Calculations on Cu2Co3Pt in Cmmm with DFT-PBEsol yield a formation energy of 0.19 eV per atom.
Calculations on hexagonal AlNiZr in P-62m with WC yield a density of states within about 0.2 eV of the Fermi level of 0.533 states/eV per atom.
With PW91, we obtain for trigonal Si3Sn5 in P3m1 (-0.75% (0001) biaxial strain) a density of states within about 0.2 eV of the Fermi level of 0.149 states/eV per atom, an energy relative to the unstrained cell of 1.154 meV/atom and a mean in-plane stress, positive in tension of -0.752 GPa.
With DFT (r2SCAN), we obtain for hexagonal Al2Ge2Ni7 in P-6m2 (-2.25% (0001) biaxial strain) a density of states within about 0.4 eV of the Fermi level of 0.458 states/eV per atom.
With DFT (LDA), we obtain for BaSrZr2O6 in P4/mmm (at 6 GPa) (remark: doubtful) a hole mass (harmonic mean over directions) of 1.151 m_e.
Calculations on cubic niobium nitride in Fm-3m with DFT (LDA) yield a volume of 10.6 Å³ per atom. When it is measured, the volume is 10.47 Å³/atom (diffraction).
Calculations on 8H-silicon carbide (-4.5% axial strain in the [0001] direction) with DFT (r2SCAN) yield a volume of 10.0 Å³ per atom. In the lab, unstrained SiC (8-layer polytype, P63mc) shows a volume of 10.34 Å³/atom (diffraction).
Calculations on cubic CdHgSb in F-43m with DFT (LDA) yield a volume of 25.9 Å³ per atom.
With DFT (LDA), we obtain for tetragonal rubidium azide in P4/mmm a hole mass (harmonic mean over directions) of 2.053 m_e, an elastic constant C11 of 42.75 GPa, an elastic constant C12 of 11.60 GPa, an elastic constant C13 of 19.03 GPa and an elastic constant C33 of 88.29 GPa.
With DFT (r2SCAN), we obtain for monoclinic Ge3O8Si in C2/m a volume of 8.9 Å³ per atom.
Calculations on orthorhombic HfNbSi4Ti2 in Pmmm with DFT-PBEsol yield a volume of 15.2 Å³ per atom.
With DFT-PBEsol, we obtain for triclinic Hf2O8SiSn in P-1 a longest distance from O to its first shell of neighbours of 2.121 Å.
Calculations on orthorhombic barium orthoplumbate in Pbam (in the Sr2PbO4 lattice) with r2SCAN+D3(BJ) yield a hole mass (harmonic mean over directions) of 1.343 m_e.
Calculations on monoclinic S3TeZn4 in Cm with PET-MAD-S 1.6 (machine-learned potential) yield a shear modulus (Hill average) of 30.20 GPa, a Young's modulus (Hill average) of 78.54 GPa, a Poisson's ratio (Hill average) of 0.300, a longitudinal speed of sound in a polycrystal of 4.778 km/s, a transverse speed of sound in a polycrystal of 2.552 km/s and an elastic Debye temperature of 304.2 K.
Calculations on trigonal Mo2S3Se in P3m1 with PBE+D3(BJ) yield a density of 5.696 g/cm³, a mean distance to the nearest neighbour of 2.422 Å, a lattice constant a of 3.179 Å, a lattice constant c of 12.23 Å and a mean distance from the Mo site to its 6 nearest neighbours of 2.432 Å.
With DFT-PBEsol, we obtain for orthorhombic MgTe3Zn2 in Imm2 a static dielectric constant of 10.2.